* HfZrMoZn(110) surface (space group P4mm, no. 99), 4.8 Å slab: r²SCAN calculated band gap 0.00 eV
* Ta3Ni4(100) surface (space group I4/mmm, no. 139), 4.7 Å slab: GGA-PBEsol work function 4.23 eV
* Zn2PN3 (space group Cmc21): GGA-PBEsol calculated widest gap near the Fermi level 2.665 eV, calculated gap between filled and empty levels 2.665 eV; vs observed: band gap 4.2 eV (powder, N K-edge X-ray emission and absorption spectroscopy)
* BaMgS2O8 (space group R-3, no. 148), neutral Ba vacancy defect, 48-atom cell, μi = μi(pure element): HSE06 (remark: doubtful: it includes the strain energy of another functional's geometry) formation energy 12.79 eV
* Rb2TeO2F4 (space group C2/m), (110) surface, 15.6 Å film: HSE06 calculated smallest direct gap 5.215 eV
* Nb3B2(101) surface (space group P4/mbm, no. 127), 5.8 Å slab: PET-OMat-S (machine-learned potential) surface energy 3.14 J/m²
* brannerite-type thorium titanate: r²SCAN mean electronic relative permittivity 5.052, long-wavelength refractive index (mean over directions) 2.248
* HfO2 (space group Pca21): HSE06 calculated widest gap near the Fermi level 6.052 eV, calculated gap between filled and empty levels 6.052 eV; vs observed: HfO2 (phase not stated): band gap 5.8 eV